DFT results

We ran HSE06+BSE on COS (R3m) (at 1.5 GPa) and found that its binding energy of the first direct exciton is 3.396 eV, its EX (lowest bright state) is 5.006 eV and its refractive index at 589 nm including excitonic effects is 1.866. Measurements on COS (R3m) find a refractive index of 1.574 (film, at 670 nm, 50 K, two-angle laser interferometry).

We ran HSE06+BSE on body-centered cubic SeF6 and found that its binding energy of the first direct exciton is 4.595 eV and its EX (lowest bright state) is 3.880 eV.

We ran HSE06+BSE on wurtzite BeO (-0.75% uniaxial strain along [0001]) and found that its binding energy of the first direct exciton is 0.663 eV, its EX (lowest bright state) is 8.894 eV and its refractive index at 589 nm including excitonic effects is 1.791. As measured, unstrained BeO (P63mc) has a refractive index of 1.71 (average index). As measured, unstrained BeO (wurtzite, P63mc) has an exciton binding energy of 175 meV.

When monoclinic ZnSrB2O5 (No. 5) is calculated with G0W0+BSE, the binding energy of the first direct exciton is 0.933 eV, the EX (lowest bright state) is 5.869 eV and the refractive index at 589 nm including excitonic effects is 1.707.

We ran HSE06+BSE on tetragonal ScYSbAsO8 (No. 119) and found that its binding energy of the first direct exciton is 0.942 eV, its EX (lowest bright state) is 4.123 eV and its refractive index at 589 nm including excitonic effects is 1.989.

When rhombohedral BiBaAsB2O7 (No. 146) is calculated with HSE06+BSE, the binding energy of the first direct exciton is 0.787 eV, the EX (lowest bright state) is 3.969 eV and the refractive index at 589 nm including excitonic effects is 2.050.

We ran HSE06+BSE on monoclinic KAsF4 (No. 5) and found that its binding energy of the first direct exciton is 2.236 eV, its EX (lowest bright state) is 4.115 eV and its refractive index at 589 nm including excitonic effects is 1.620.

When SrSeO4 (I41/a) (-0.75% biaxial strain in the (001) plane) is calculated with HSE06+BSE, the binding energy of the first direct exciton is 1.733 eV and the refractive index at 589 nm including excitonic effects is 1.814.